First-principles data

According to hybrid DFT (HSE06), orthorhombic ScLaO3 has a theoretical Eg of 5.86 eV. When it is measured, the band gap is 6.0 eV (onset of optical conductivity).
At the DFT (r2SCAN) level, CrTi2B2 (P4/mbm, #127) shows a theoretical Eg of 0.00 eV.
According to hybrid DFT (HSE06), CdAg2SiSe2S2 (Pc, #7) has a theoretical Eg of 2.14 eV.
At the DD-r2SCANH with spin-orbit coupling level, Zn2MgSe3 (Imm2, #44) shows a theoretical Eg of 3.27 eV.
According to DFT (r2SCAN), MnU (Fd-3m, #227) has a theoretical Eg of 0.00 eV.
According to an optimally tuned hybrid with spin-orbit coupling, chalcopyrite CdGeP2 (I-42d, #122) has a theoretical Eg of 1.57 eV. In the lab, CdGeP2 (I-42d) shows a band gap of 1.8 eV (chalcopyrite, 298 K).
At the DFT-PBEsol level, B1 HfN shows a theoretical Eg of 0.00 eV. Experiment gives it a band gap of 0 eV (a metal, no gap).
According to G0W0 with spin-orbit coupling, Lu2S3 (R-3c, #167) has a theoretical Eg of 4.03 eV. As measured, Lu2S3 (R-3c) has a band gap of 3.18 eV (corundum).